Computed values

DFT-r2SCAN predicts that the (010) surface of monoclinic HgTl2SnI4 in #12 (9.3 Å thick film) has a surface formation energy of 0.14 J/m2.

rev-vdW-DF2 gives tetragonal TlCdF2Br in #99 a reciprocal of the direction-averaged inverse hole effective mass of 1.676 m0.

HSEsol gives the neutral Ni_{Fe} defect (next to 2 Co, 4 Fe, 5 Ni and 1 Pd) in monoclinic Fe6Co2PdNi3 in #10 (24 atoms per supercell) an electronic DOS in a window of about ±0.4 eV centered on the Fermi energy of 0.377 states/eV per atom, a spin polarisation of the electronic states near the Fermi level of -48.32 %, a total spin moment ms of the cell of 46.53 μ_B and a largest atomic spin magnetic moment of 3.319 μ_B.

In experiments on SrZnO2 (Pnma), the volume is 13.90 Å³/atom (diffraction). MACE-MPA-0+D3(BJ) (machine-learned potential) gives trigonal strontium zincate in #152 a cell volume per atom of 15.4 Å^3/atom.

DFT-PBEsol gives tetragonal TaNi3Al2 in #123 (remark: doubtful: the average over energy may be far from the value at the Fermi level itself, and can even change the other way) an electronic DOS in a window of about ±0.4 eV centered on the Fermi energy of 0.656 states/eV per atom.

DFT-PBEsol predicts that the (010) surface of monoclinic In3BiTe in #11 (7.1 Å thick film) (remark: doubtful) has a work function of 4.02 eV.

r2SCAN+rVV10 predicts that tetragonal Na3CrO4 in #121 has a largest atomic spin magnetic moment of 0.826 μ_B.

r2SCAN+SOC gives the neutral V_{Bi} defect in tetragonal In3BiTe4 in #139 (32-atom host supercell, chemical potentials taken from the elemental phases) (remark: doubtful: it includes the strain energy of another functional's geometry) an E_form of -0.06 eV.